Computed values

## hexagonal IrZn (P-6m2)
DFT-r2SCAN results
resistivity ρ at 300 K: 8.7 micro-ohm cm

## double perovskite Ba2InNbO6
DFT-PBEsol results
volume per atom: 14.1 Å³/atom

## Hf3N (R-3c)
DFT-r2SCAN results
volume per atom: 17.3 Å³/atom

## rhombohedral FrLaO2 (R3m)
DFT-HSE06 results
calculated E_g (direct): 4.31 eV
crystallographic density D_x: 7.48 g/cm³
energy relative to competing phases: 26 meV atom⁻¹

## Li2Mg2AgGa5 (P42/m)
DFT-r2SCAN results
crystallographic density D_x: 5.09 g/cm³
energy relative to competing phases: 98 meV atom⁻¹
cohesive energy per atom: 2.52 eV atom⁻¹
total density of states (TDOS) at E_F: 0.29 per eV per atom

## HgPb5Sn2 (P4/mmm)
DFT-r2SCAN results
crystallographic density D_x: 10.39 g/cm³
energy relative to competing phases: 74 meV atom⁻¹
cohesive energy per atom: 2.56 eV atom⁻¹
total density of states (TDOS) at E_F: 0.55 per eV per atom

## monoclinic MoO2Br2 (Cc)
r²SCAN+rVV10 results
crystallographic density D_x: 4.27 g/cm³
energy relative to competing phases: -33 meV atom⁻¹
cohesive energy per atom: 4.35 eV atom⁻¹

## cubic spinel Zn2GeO4
a calculation of effective masses (r²SCAN on HSE06's structure, without spin-orbit coupling) results
lowest hole effective mass in any crystal direction: 2.29 m₀
effective hole mass m_h* along the direction of largest mass: 2.29 m₀
VB1–VB2 splitting at the VBM: 0.00 eV
smallest splitting between the lowest and next conduction bands near the conduction band minimum: 1.92 eV
smallest energy separation to the next band among states near the valence band maximum: 0.00 eV
absolute CBM offset between spin channels: 0.00 eV

## hexagonal CsH (P-6m2)
r²SCAN+rVV10 results
volume per atom: 30.2 Å³/atom
experiment: CsH (Fm-3m): volume = 32.40 Å³/atom (diffraction)

## tetragonal Pt2CdZn (I4/mmm)
DFT-r2SCAN results
E_form: -0.46 eV atom⁻¹

## orthorhombic Rb2P3 (Fmmm)
r²SCAN+rVV10 with independent particles and r²SCAN+rVV10's gap, where absorption reaches 1 per μm results
photon energy at which the absorption coefficient reaches 1 μm⁻¹: 1.41 eV

## cubic CsAu (Pm-3m)
r²SCAN+rVV10 results
calculated Kane energy at the minimum direct band gap: 11.91 eV